Calculated properties

[PET-MAD-S 1.6 (machine-learned potential)] ordered In₀.₈Al₀.₂Sb (R3m, No. 160): C44 = 19.97 GPa
[PBEsol] CuKRbBr₄ (I4̄m2, No. 119): magnetic moment per atom = 0.14 μB/atom
[r2SCAN] Ga₂AlIn₃P₃As₃ (P31c, No. 159): atomic volume = 24.2 Å³ per atom
[PBEsol+D3] BiTeI, nanosheet, -0.75% biaxial strain in its plane: E_strain = 0.790 meV/atom, average in-plane stress (tensile positive) = -0.306 N/m
[SevenNet-0 (machine-learned potential)] ZnMg₂S₃ (P3̄m1, No. 164): lowest zone-centre optic mode frequency (negative when imaginary) = 78.12 cm-1
[LDA] ordered GaP₀.₄As₀.₆ (Cm, No. 8): atomic volume = 21.4 Å³ per atom
[PBE] RuRh2CoAl4 (P4mm): atomic volume = 13.1 Å³ per atom
[optB88-vdW] ordered W₀.₅Mo₀.₅Te₁.₂₅S₀.₂₅Se₀.₅ (Cm, No. 8), +2.4% biaxial strain in the (100) plane: electron band mass = 0.79 m_0
[PET-MAD-S 1.6 (machine-learned potential)] SnAg₂Cd (Fm3̄m, No. 225): lowest zone-centre optic mode frequency (negative when imaginary) = 61.75 cm-1
[GW (G0W0 from PBE)] 3C-SiC, +1.5% biaxial strain in the (111) plane: calculated minimum direct energy gap = 5.435 eV; vs experiment: unstrained SiC (cubic, F-43m): smallest direct gap = 6.0 eV (300 K)
[r2SCAN+rVV10] ordered Sc₀.₈Ga₀.₂N (C2/m, No. 12): E_f = -1.83 eV per atom
[PBEsol+D3(BJ)] SnHgCu₂Se₄ (I4̄, No. 82), +1% biaxial strain in the (001) plane: atomic volume = 24.4 Å³ per atom; vs experiment: unstrained SnHgCu2Se4 (I-42m): volume = 24.25 Å³/atom (diffraction)
[PBE] InGaAl2N4 (Pm), +1% biaxial strain in the (001) plane: atomic volume = 12.3 Å³ per atom
[PBE] Mn3Fe2Ni5 (P4/mmm): atomic volume = 12.1 Å³ per atom
[PBE+D3(BJ)] Pd3Bi2AlI2 (I-4m2), at 4.5 GPa: atomic volume = 22.8 Å³ per atom
[r2SCAN] InHgO (P4/mmm): atomic volume = 19.4 Å³ per atom
[r2SCAN] hexagonal TiBaO₃, +1% uniaxial strain along [1-100]: E_strain = 0.964 meV/atom, applied uniaxial stress (σ > 0 for tension) = 2.315 GPa
[PW91] ordered Mg₀.₅Cd₀.₂₅Zn₀.₂₅O (P4mm, No. 99), -0.8% uniaxial strain along [110]: calculated minimum direct energy gap = 2.169 eV
[GW (G0W0 from PBE)] KF (Fm3̄m, No. 225): calculated energy band gap = 10.29 eV; vs experiment: band gap = 11.0 eV (NaCl structure, approximate value)
[PBEsol] wurtzite GaP, +3% biaxial strain in the (11-20) plane: atomic volume = 21.0 Å³ per atom; vs experiment: unstrained GaP (F-43m): volume = 20.24 Å³/atom (diffraction)
[PBE+U] NbNiBa₂O₆ (Fm3̄m, No. 225): highest spin moment of any atom = 1.680 μ_B
[revPBE] FePd₃ (Pm3̄m, No. 221), on the lattice of Ni3Fe: magnetic moment per atom = 0.99 μB/atom; vs experiment: unstrained FePd3 (Cu3Au type, Pm-3m): saturation moment per atom = 1 μB (approximate value)
[MACE-MPA-0 (machine-learned potential)] NaNbO3 (Pm-3m): θD from elastic constants = 665.8 K
[LDA] InSe, sheet, +3% biaxial strain in its plane (remark: without LO-TO splitting): highest Γ-point phonon frequency = 223 cm-1